First-principles data

## La(213̄0) surface (P6/mmm)
DFT (PBE) results
workfunction: 3.03 eV
measured: La (P63/mmc): work function = 3.5 eV (photoelectric measurement)

## CsIr(010) surface (Cmcm)
DFT (PBE) results
workfunction: 1.63 eV

## La₂Rh₃Bi(101̄1) surface (R3̄m)
r²SCAN+rVV10 results
workfunction: 2.50 eV

## LiMgPtSn(110) surface (F4̄3m)
r²SCAN+rVV10 results
workfunction: 3.31 eV

## CaPtZnSi2 (I4mm), (100) surface
r2SCAN meta-GGA results
workfunction: 4.17 eV

## BaPt₃(101̄4) surface (R3̄m)
r2SCAN meta-GGA results
workfunction: 2.96 eV

## La2Ru (I4/mcm), (100) surface
DFT (PBE) results
workfunction: 2.45 eV

## Y₂PdAg(211) surface (Fm3̄m)
r2SCAN meta-GGA results
workfunction: 3.18 eV

## NiThTe(0001) surface (P3̄m1), non-spin-polarized
r²SCAN+rVV10 results
workfunction: 5.00 eV

## CaAu (Pnma), (100) surface
DFT (PBE) results
workfunction: 2.51 eV

## B2 PdBe(001) surface (Pm3̄m)
DFT (PBE) results
workfunction: 4.33 eV

## bcc Ta(100) surface
r2SCAN meta-GGA results
workfunction: 3.77 eV
measured: work function = 4.1 eV (single crystal, (100) face, recommended from several methods)

## ScGa2 (Imma), (011) surface
DFT (PBE) results
workfunction: 4.37 eV

## Hg(111) surface (Fm3̄m)
r²SCAN+rVV10 results
workfunction: 4.62 eV
measured: Hg (solid, R-3m): work function = 4.49 eV

## L10 PdCd(100) surface
r2SCAN meta-GGA results
workfunction: 3.97 eV

## LaPdAs(0001) surface (P6₃/mmc)
r²SCAN+rVV10 results
workfunction: 2.21 eV

## C15 HfW2 (Fd-3m), (111) surface
r2SCAN meta-GGA results
workfunction: 3.08 eV

## RhCuGa₂(111) surface (Cmme)
r2SCAN meta-GGA results
workfunction: 4.48 eV

## Rb₂Pt₂Sn(001) surface (Immm)
DFT (PBE) results
workfunction: 1.35 eV

## CaLa₂Pt₂(001) surface (Pmmn)
r²SCAN+rVV10 results
workfunction: 2.76 eV

## PrAg2Ge2 (I4/mmm), (112) surface
r2SCAN meta-GGA results
workfunction: 4.17 eV

## Ba3AsO (Pnma), (100) surface
r²SCAN+rVV10 results
workfunction: 2.59 eV

## Li₄PtIn(101̄0) surface (P6/mmm)
r2SCAN meta-GGA results
workfunction: 2.99 eV

## AcNiGe₂(100) surface (Pmmn), non-spin-polarized
r2SCAN meta-GGA results
workfunction: 3.51 eV

## CaNiN(001) surface (P4₂/mmc), non-spin-polarized
r²SCAN+rVV10 results
workfunction: 2.24 eV

## Zr₃Mo₂Ga₄(112̄2) surface (P6₃/mcm)
r2SCAN meta-GGA results
workfunction: 4.22 eV

## PdBi(010) surface (Cmcm)
r2SCAN meta-GGA results
workfunction: 4.23 eV

## Er₅Pt₃(211) surface (I4/mcm)
r2SCAN meta-GGA results
workfunction: 2.91 eV

## Pt₂Zn(001) surface (I4/mmm)
DFT (PBE) results
workfunction: 5.57 eV

## BaLa₄Y₅(0001) surface (P6̄m2)
DFT (PBE) results
workfunction: 2.25 eV

## SrNi₄Al(100) surface (Cmmm), non-spin-polarized
r2SCAN meta-GGA results
workfunction: 3.51 eV

## CsCo₂P₂(001) surface (I4/mmm), non-spin-polarized
r²SCAN+rVV10 results
workfunction: 1.71 eV